DFT results

1. Co₃Ni₄ in #139, under 6 GPa pressure: DFT-PBEsol cell length a 2.418 angstrom, unit cell dimension c 24.19 angstrom, crystal density 9.664 g/cm³, average distance from each atom to its closest neighbor 2.418 angstrom, min. Ni–1NN distance 2.418 angstrom, d_max from Ni to its first coordination shell 2.451 angstrom
2. C₁₄H₁₈Ag₂Cl₄N₂ in #12: r2SCAN+D3(BJ) cell length a 17.68 angstrom, lattice parameter b 6.612 angstrom, unit cell dimension c 8.002 angstrom, crystal density 2.148 g/cm³, average distance from each atom to its closest neighbor 1.305 angstrom, interaxial angle β in the conventional cell 109.0 degrees
3. In₂GaAlP₄ in #160, (0001) in-plane biaxial strain of +1.6%: DFT (r2SCAN) cell length a 4.078 angstrom, unit cell dimension c 39.21 angstrom, crystal density 3.972 g/cm³, average distance from each atom to its closest neighbor 2.437 angstrom, min. Al–1NN distance 2.355 angstrom, d_max from Al to its first coordination shell 2.456 angstrom
4. Fe3Al in I4/mmm, spins ferromagnetic: DFT-PBEsol cell length a 3.987 angstrom, unit cell dimension c 11.40 angstrom, crystal density 7.128 g/cm³, average distance from each atom to its closest neighbor 2.445 angstrom [lab value: Fe3Al (DO3, Fm-3m): density 6.72 g/cm³ (listed for Cr-containing Fe3Al (about 5% Cr, minor Mo, Nb, Zr, B))]
5. Sn₃S₂Se₂Te₂ in #156, P3m1-ordered, unlike-pair fraction 33%: r2SCAN+D3(BJ) cell length a 3.855 angstrom, unit cell dimension c 18.99 angstrom, crystal density 5.662 g/cm³, average distance from each atom to its closest neighbor 2.722 angstrom
6. TiTa₂NiAl₈ in #25: DFT (r2SCAN) cell length a 3.916 angstrom, lattice parameter b 3.918 angstrom, unit cell dimension c 11.86 angstrom, crystal density 6.247 g/cm³, average distance from each atom to its closest neighbor 2.668 angstrom
7. ZrCuAl in #74, +1.5% [010] uniaxial strain: DFT (r2SCAN) cell length a 5.098 angstrom, lattice parameter b 5.323 angstrom, unit cell dimension c 7.218 angstrom, crystal density 6.165 g/cm³, average distance from each atom to its closest neighbor 2.707 angstrom, min. Cu–1NN distance 2.549 angstrom
8. Nb₇Ni₆ in #166, under 10 GPa pressure: DFT (r2SCAN) cell length a 4.831 angstrom, unit cell dimension c 26.40 angstrom, crystal density 9.359 g/cm³, average distance from each atom to its closest neighbor 2.517 angstrom, min. Ni–1NN distance 2.371 angstrom, d_max from Ni to its first coordination shell 2.955 angstrom
9. CaLa₃Se₄ in #65: DFT-PBEsol cell length a 8.485 angstrom, lattice parameter b 11.96 angstrom, unit cell dimension c 4.220 angstrom, crystal density 5.991 g/cm³, average distance from each atom to its closest neighbor 2.963 angstrom
10. Ga₂Al₃AsSb₄ in #8: DFT (r2SCAN) cell length a 22.30 angstrom, lattice parameter b 4.299 angstrom, unit cell dimension c 6.055 angstrom, crystal density 4.649 g/cm³, average distance from each atom to its closest neighbor 2.586 angstrom, interaxial angle β in the conventional cell 105.7 degrees
11. Ag₂CdSiSe₂Te₂ in #42, (001) in-plane biaxial strain of +2%: hybrid DFT (HSE06) cell length a 8.649 angstrom, lattice parameter b 8.922 angstrom, unit cell dimension c 12.06 angstrom, crystal density 5.489 g/cm³, average distance from each atom to its closest neighbor 2.512 angstrom, min. Se–1NN distance 2.303 angstrom
12. Co₄Ga in #87, spin-restricted: DFT-PBEsol cell length a 5.501 angstrom, unit cell dimension c 3.478 angstrom, crystal density 9.640 g/cm³, average distance from each atom to its closest neighbor 2.391 angstrom
13. C₇H₅Br₂NO₂ in #2, +1.5% [001] uniaxial strain: r2SCAN+D3(BJ) cell length a 4.241 angstrom, lattice parameter b 8.676 angstrom, unit cell dimension c 11.87 angstrom, crystal density 2.385 g/cm³, average distance from each atom to its closest neighbor 1.238 angstrom, min. Br–1NN distance 1.891 angstrom [lab value: C7H5Br2NO2 (P-1): a = 4.259, b = 8.674, c = 12.083 Å (single crystal, 293 K, single-crystal X-ray diffraction, on the paper's own axes)]
14. Ag₉Cu₃Sn₄ in #6, (010) in-plane biaxial strain of -3%: DFT (r2SCAN) cell length a 5.850 angstrom, lattice parameter b 4.809 angstrom, unit cell dimension c 9.790 angstrom, crystal density 9.866 g/cm³, average distance from each atom to its closest neighbor 2.777 angstrom, min. Ag–1NN distance 2.710 angstrom
15. In7GaAs4Bi4 in Pm: DFT (r2SCAN) cell length a 7.806 angstrom, lattice parameter b 4.504 angstrom, unit cell dimension c 15.02 angstrom, crystal density 6.415 g/cm³, average distance from each atom to its closest neighbor 2.700 angstrom, interaxial angle β in the conventional cell 100.0 degrees
16. C₁₃H₁₆Ru in #2, under 6 GPa pressure: r2SCAN+D3(BJ) cell length a 7.126 angstrom, lattice parameter b 7.650 angstrom, unit cell dimension c 7.942 angstrom, crystal density 2.246 g/cm³, average distance from each atom to its closest neighbor 1.126 angstrom, min. Ru–1NN distance 2.097 angstrom [lab value: C13H16Ru (P-1): a = 7.669, b = 8.274, c = 8.549 Å (single crystal, 100 K, single-crystal X-ray diffraction, on the paper's own axes)]
17. Sr₆AgIn in #139, -0.75% [110] uniaxial strain: DFT (r2SCAN) cell length a 5.787 angstrom, unit cell dimension c 20.80 angstrom, crystal density 3.568 g/cm³, average distance from each atom to its closest neighbor 3.606 angstrom, min. Ag–1NN distance 3.450 angstrom, d_max from Ag to its first coordination shell 3.450 angstrom
18. C₃H₅N₅ in #14, under 2 GPa pressure: r2SCAN+D3(BJ) cell length a 6.817 angstrom, lattice parameter b 6.649 angstrom, unit cell dimension c 9.410 angstrom, crystal density 1.807 g/cm³, average distance from each atom to its closest neighbor 1.165 angstrom, min. H–1NN distance 1.026 angstrom
19. UIr₃B₂ in #191, +1% [0001] uniaxial strain: DFT-PBEsol cell length a 5.371 angstrom, unit cell dimension c 3.174 angstrom, crystal density 17.51 g/cm³, average distance from each atom to its closest neighbor 2.366 angstrom, min. U–1NN distance 3.101 angstrom, d_max from U to its first coordination shell 3.174 angstrom [lab value: unstrained UIr3B2 (CeCo3B2 type, P6/mmm): a = 5.369, c = 3.181 Å]
20. Ta₃ReS₆Se₂ in #44, (010) in-plane biaxial strain of +3%: r2SCAN+D3(BJ) cell length a 3.392 angstrom, lattice parameter b 24.60 angstrom, unit cell dimension c 5.871 angstrom, crystal density 7.317 g/cm³, average distance from each atom to its closest neighbor 2.476 angstrom, min. Ta–1NN distance 2.467 angstrom
21. Pd₃TeSSe₄ in #156: r2SCAN+rVV10 cell length a 3.780 angstrom, unit cell dimension c 14.67 angstrom, crystal density 7.272 g/cm³, average distance from each atom to its closest neighbor 2.531 angstrom
22. Rh₄Fe in #166, under 12 GPa pressure: DFT-PBEsol cell length a 2.621 angstrom, unit cell dimension c 31.77 angstrom, crystal density 12.32 g/cm³, average distance from each atom to its closest neighbor 2.564 angstrom, min. Rh–1NN distance 2.526 angstrom, d_max from Rh to its first coordination shell 2.667 angstrom
23. BaRh₃Zn₂ in #191: DFT (r2SCAN) cell length a 5.624 angstrom, unit cell dimension c 3.956 angstrom, crystal density 8.839 g/cm³, average distance from each atom to its closest neighbor 2.674 angstrom, min. Ba–1NN distance 3.247 angstrom, d_max from Ba to its first coordination shell 3.438 angstrom
24. Hf₂NbC₂N in #44: DFT (r2SCAN) cell length a 3.229 angstrom, lattice parameter b 4.524 angstrom, unit cell dimension c 9.703 angstrom, crystal density 11.43 g/cm³, average distance from each atom to its closest neighbor 2.253 angstrom